We ran DFT-PBEsol on rock-salt PbSe and found that its polycrystalline shear modulus in the Voigt-Reuss-Hill approximation is 30.35 GPa, its VRH-averaged elastic modulus E is 76.66 GPa, its elastic stiffness constant C11 is 138.6 GPa, its elastic stiffness constant C12 is 11.63 GPa, its elastic stiffness constant C44 is 17.59 GPa and its highest Γ-point phonon frequency of the simulation cell is 89.65 1/cm. In experiments on it, the shear modulus is 25.4 GPa, the Young's modulus is 64.3 GPa (polycrystal, resonant ultrasound spectroscopy), the C11 is 123.7 GPa (300 K), the C12 is 19 GPa (300 K) and the C44 is 15.53 GPa (cubic, single crystal, 298 K).

When RbYS2 [R-3m, no. 166] is calculated with PET-OMAD-S (machine-learned potential) (remark: without LO-TO splitting), the top zone-centre optical mode is 264 1/cm.

When epsilon-ZrH2 [I4/mmm] is calculated with DFT (LDA), the atomic volume is 8.8 Å³ per atom. When it is measured, the volume is 9.09 Å³/atom (diffraction).

We ran DFT-PBEsol on CaRh2P2 [I4/mmm, no. 139] and found that its ρ is 6.681 g/cm^3, its mean nearest-neighbour distance is 2.450 angstrom, its lattice constant a is 3.981 angstrom, its cell parameter along the c axis is 9.653 angstrom and its mean distance d_avg of the 5 nearest atoms from the P site is 2.347 angstrom. Experimentally, CaRh2P2 (I4/mmm) has a = 4.018, c = 9.655 Å (ThCr2Si2-type collapsed tetragonal, single crystal, X-ray diffraction).

We ran revPBE on wurtzite SiC (-1.2% uniaxial deformation along [0001]) and found that its calculated Eg is 2.43 eV. Experimentally, unstrained SiC (2H, P63mc) has a band gap of 3.3 eV (indirect).

When TaTiAl6 [Cmmm, no. 65] is calculated with RPBE, the E_form is -0.36 eV atom⁻¹.

We ran DFT-PBEsol on fcc Ca [Fm-3m, no. 225] (under an applied pressure of 6 GPa) and found that its average electron speed at the Fermi level is 2.676 10⁵ m/s, its polycrystalline shear modulus in the Voigt-Reuss-Hill approximation is 10.65 GPa, its VRH-averaged elastic modulus E is 29.02 GPa, its elastic stiffness constant C11 is 39.64 GPa, its elastic stiffness constant C12 is 33.10 GPa and its elastic stiffness constant C44 is 22.15 GPa. Experimentally, Ca (Fm-3m) at ambient pressure has a C11 of 22.8 GPa (single crystal), a C12 of 18.22 GPa (inelastic neutron scattering) and a C44 of 16.3 GPa (inelastic neutron scattering). Experimentally, Ca (fcc, Fm-3m) at ambient pressure has a shear modulus of 7.4 GPa and a Young's modulus of 19.6 GPa (300 K, annealed).

We ran AM05 on Zr2Ag [I4/mmm] (+1.5% biaxial strain in the (001) plane, other dimensions held) and found that its DOS near EF (about ±0.2 eV) is 0.600 states/eV per atom, its average electron speed at the Fermi level is 4.093 10⁵ m/s, its E(ε) − E(0) is 5.893 meV atom⁻¹ and its ⟨σ∥⟩ (tension positive) is 3.220 GPa.